Simulation summary

formula	symmetry	case	theory	remark	volume [Å³ per atom]	measured
tetragonal ScBa2NbO6	No. 123	-	r2SCAN	-	14.0	-
monoclinic Ge2STe	No. 6	(001) in-plane biaxial strain of -0.8%	PBE	-	25.6	-
tetragonal BaSrHf2O6	No. 123	-1% [001] uniaxial strain	SevenNet-l3i5 (machine-learned potential)	-	14.4	-
hexagonal InAlO3	No. 194	-	SevenNet-0+D3(BJ) (machine-learned potential)	-	11.1	-
Sn2CO2	I-4m2	-	PBE+D3(BJ)	-	14.5	-
orthorhombic GaBAsSb	No. 25	-	PBE	-	21.1	-
monoclinic Sb4Se3Te3	No. 12	-	PET-OMAD-S (machine-learned potential)	-	29.3	-
orthorhombic MnCoFe6	No. 25	-	MEAM (force field)	-	11.8	-
rhombohedral BiCrO3	No. 155	-2% [0001] uniaxial strain	PET-OMat-S (machine-learned potential)	-	13.3	unstrained BiCrO3 (C2/c): volume = 11.78 Å³/atom (7 K, diffraction)
orthorhombic ScB7P8	No. 25	-	PBE+D3(BJ)	-	15.5	-
orthorhombic CuHg3S4	No. 25	(010) in-plane biaxial strain of +1%	PET-OMAD-S (machine-learned potential)	-	22.9	-
rhombohedral Ge9Si5	No. 160	(0001) in-plane biaxial strain of +0.8%	PBE	-	22.9	-
Zn4SnSiO8	P2/m	-	PBE	-	10.7	-
trigonal SrGeTeO6	No. 149	-	r2SCAN	-	13.5	volume = 13.34 Å³/atom (diffraction)
hexagonal HfSiO4	No. 186	-	LDA+U	-	22.5	HfSiO4 (I41/amd): volume = 10.73 Å³/atom (diffraction)
orthorhombic PtSi	-	+1% [100] uniaxial strain	PET-OMAD-S (machine-learned potential)	-	14.9	unstrained PtSi (Pnma): volume = 14.79 Å³/atom (diffraction)
orthorhombic GaAl2As3	No. 63	at p = 4 GPa	PET-MAD-S 1.6 (machine-learned potential)	-	21.0	-
orthorhombic Ga4PAs3	No. 38	(001) in-plane biaxial strain of +3%	r2SCAN	-	22.8	-
cubic PdFe	No. 221	at p = 7.5 GPa	EAM (force field)	-	12.6	-
tetragonal Co3Pt2Ni3	No. 99	-	PET-OMat-S (machine-learned potential)	-	12.1	-
W2MoSi6	C222	-	MACE-MPA-0 (machine-learned potential)	-	13.4	-
rhombohedral LiDySe2	No. 166	-	PET-OMat-S (machine-learned potential)	-	23.3	-
monoclinic LiAsSe2	No. 12	C2/m before relaxation	PET-MAD-S 1.6 (machine-learned potential)	-	22.4	LiAsSe2 (Cc): volume = 21.74 Å³/atom (100 K, diffraction)
cubic Mg3ZnO4	No. 221	at p = 20 GPa	r2SCAN	-	8.6	-
SnHf3O8	P3m1	-	PET-MAD-S 1.6 (machine-learned potential)	-	29.6	-
chalcopyrite CdGeP2	I-42d	-	PET-MAD-S 1.6 (machine-learned potential)	-	22.5	volume = 22.15 Å³/atom (diffraction)
CdI2-type TiTe2	-	-	LDA	-	25.4	volume = 26.76 Å³/atom (diffraction)
trigonal CuAl5	No. 164	-	PBEsol	-	15.3	-
fcc Fe	-	-	PBE	not the ground state; doubtful	10.7	volume = 11.58 Å³/atom (diffraction)
rhombohedral Sc2Y2AlN5	No. 160	-	PBEsol	-	11.8	-
orthorhombic Sn2SbNbO6	No. 25	-	r2SCAN	-	15.1	-
SnGe2N4	P21/m	-1.5% biaxial strain in the (100) plane	MACE-MPA-0 (machine-learned potential)	-	13.9	-